{"compound": "NaB3O5", "space_group": "P21/c", "method": "PBE+D3", "formation energy [eV per atom]": -2.40, "measured": "formation enthalpy -2299.1 kJ/mol (monoclinic, 298 K)"}
{"compound": "double perovskite barium magnesium tungstate", "method": "r2SCAN, corrected for spin-orbit coupling", "formation energy [eV per atom]": -3.00}
{"compound": "Pb₂V₂O₅(SeO₃)₂", "space_group": "P1̄", "method": "B3LYP", "formation energy [eV per atom]": -1.67}
{"compound": "K2NiF4-type Ba₂ZrS₄", "method": "revPBE+D3", "formation energy [eV per atom]": -2.02}
{"compound": "CZGeSe (Cu₂ZnGeSe₄)", "space_group": "I4̄", "method": "r²SCAN", "formation energy [eV per atom]": -0.44}
{"compound": "stannite copper zinc tin selenide", "method": "RPBE", "formation energy [eV per atom]": -0.36, "measured": "Cu2ZnSnSe4 (I-4): formation enthalpy -391.91 kJ/mol (298 K, calorimetry from elements)"}
{"compound": "potassium palladium selenide (K₂PdSe₁₀)", "space_group": "Pbam", "method": "LDA", "formation energy [eV per atom]": -0.37}
{"compound": "xenotime ytterbium(III) phosphate", "method": "BEEF-vdW", "formation energy [eV per atom]": -2.69, "measured": "formation enthalpy -1937 kJ/mol (powder, 298 K, oxide-melt drop solution calorimetry)"}